First-principles data

InBi3Se6 (Cmc21) by PET-OMat-S+D3(BJ) (machine-learned potential) => bulk modulus 46 GPa
Fe4TaHf5 (P4/mmm) by PET-OMat-S (machine-learned potential) => bulk modulus 162 GPa
ZnCaGe (P-6m2) by MACE-MPA-0 (machine-learned potential) => bulk modulus 46 GPa
CoMgLi2F6 (R3) by MACE-MPA-0 (machine-learned potential) => bulk modulus 64 GPa
BaScSn (P4/nmm) by MACE-MPA-0 (machine-learned potential) => bulk modulus 22 GPa
Gd2S3-type Y2O3 (Pnma) by DFT-HSE06 => bulk modulus 151 GPa; vs measured: Y2O3 (cubic, Ia-3): bulk modulus 150 GPa
Ni5O8 (C2/m) by PET-OMat-S (machine-learned potential) (remark: not the ground state) => bulk modulus 113 GPa
CaPbSn2TeS3 (C2/m) by MACE-MPA-0 (machine-learned potential) => bulk modulus 48 GPa
ordered Hf0.75Ti0.25O2 (Immm) by SevenNet-l3i5 (machine-learned potential) => bulk modulus 212 GPa
Sc2O3 (R-3c) by AM05 => bulk modulus 182 GPa; vs measured: Sc2O3 (Ia-3): bulk modulus 189 GPa (powder, equation of state)
Ga2Ag2STe3 (C2) by PET-OMAD-S (machine-learned potential) => bulk modulus 48 GPa
Al8Ir2W (Immm) by MACE-MPA-0 (machine-learned potential) => bulk modulus 173 GPa
Pd4IrMg5 (P4/mmm) by PET-OMAD-S (machine-learned potential) => bulk modulus 107 GPa
PdCr3 (Pm-3n) by DFT-PBEsol => bulk modulus 260 GPa
TaAg4 (I4/m) by DFT-r2SCAN => bulk modulus 136 GPa
CaZnO2 (Pnma) by rigid-ion Morse (force field) => bulk modulus 124 GPa
RhMoTaTi (F-43m) by DFT-PBEsol => bulk modulus 232 GPa
TiMoSe4 (Cm) by DFT (LDA) => bulk modulus 55 GPa
Cs2Te3 (Immm) by PET-MAD-S 1.6 (machine-learned potential) => bulk modulus 16 GPa
SnPtLi (F-43m) by SevenNet-l3i5 (machine-learned potential) => bulk modulus 83 GPa
Al7Ag2 (P-31m) by SevenNet-0 (machine-learned potential) => bulk modulus 76 GPa
Sr4In3AuN4 (I4mm) by SevenNet-0 (machine-learned potential) => bulk modulus 58 GPa
Cs2GeCl5I (I4mm) by DFT-r2SCAN => bulk modulus 12 GPa
Ta4TiPt3 (Cmmm) by MACE-MPA-0 (machine-learned potential) (remark: doubtful: it relaxed to a cell whose proportions differ from the given one's by over 8%) => bulk modulus 231 GPa